DFT results

[LDA] Ho4OsZn3 (Im-3m), compare: mixture (remark: 4f levels left out): LDA equilibrium volume = 19.46 Å³/atom, formation energy in the local density approximation = -0.346 eV/atom
[LDA] Ta5Sr3O15 (P4/mmm), compare: mixture: LDA equilibrium volume = 13.22 Å³/atom, formation energy in the local density approximation = -3.341 eV/atom
[LDA] InY2As (Cmcm), compare: mixture: LDA equilibrium volume = 24.76 Å³/atom, formation energy in the local density approximation = -1.068 eV/atom
[LDA] Pt8Rh8Sc6Si7 (Fm-3m), compare: elements: LDA equilibrium volume = 14.65 Å³/atom, formation energy in the local density approximation = -1.084 eV/atom
[LDA] Re2Hg3O8S2 (R-3m), compare: mixture: LDA equilibrium volume = 17.75 Å³/atom, formation energy in the local density approximation = -1.262 eV/atom
[LDA] ScPtSi (P-62m), compare: structure: LDA equilibrium volume = 15.55 Å³/atom, formation energy in the local density approximation = -1.233 eV/atom
[LDA] SrNa4SI4 (Pmmn), compare: mixture: LDA equilibrium volume = 29.47 Å³/atom, formation energy in the local density approximation = -1.437 eV/atom
[LDA] AlCmO3 (R-3c), compare: elements: LDA equilibrium volume = 10.14 Å³/atom, formation energy in the local density approximation = -3.513 eV/atom, highest LDA on-site magnetic moment = 6.26 μ_B
[LDA] Mg2TiO6Te (P-3), compare: mixture: LDA equilibrium volume = 11.94 Å³/atom, formation energy in the local density approximation = -2.639 eV/atom
[LDA] epsilon-ZrH2 (I4/mmm), compare: elements: LDA equilibrium volume = 8.77 Å³/atom, formation energy in the local density approximation = -0.770 eV/atom; vs lab value: volume = 9.09 Å³/atom (diffraction), formation enthalpy = -164 kJ/mol (298 K, calorimetry)
[LDA] TaSCl3 (P-1), compare: mixture: LDA equilibrium volume = 23.47 Å³/atom, formation energy in the local density approximation = -1.371 eV/atom
[LDA] Ni2YGe2 (I4/mmm), compare: unasked: LDA equilibrium volume = 15.15 Å³/atom, formation energy in the local density approximation = -0.782 eV/atom
[LDA] Nd3Li5C2 (P4/mmm), compare: mixture (remark: 4f levels left out): LDA equilibrium volume = 21.62 Å³/atom, formation energy in the local density approximation = -0.020 eV/atom
[LDA] MoB3P5 (P3m1), compare: mixture: LDA equilibrium volume = 12.72 Å³/atom, formation energy in the local density approximation = -0.468 eV/atom
[LDA] BaSrZr2O6 (Imm2), compare: mixture: LDA equilibrium volume = 13.79 Å³/atom, formation energy in the local density approximation = -3.645 eV/atom
[LDA] SrAl2O4 (P21), compare: elements: LDA equilibrium volume = 13.12 Å³/atom, formation energy in the local density approximation = -3.368 eV/atom; vs lab value: volume = 13.71 Å³/atom (diffraction), formation enthalpy = -3.438 eV/atom (298 K)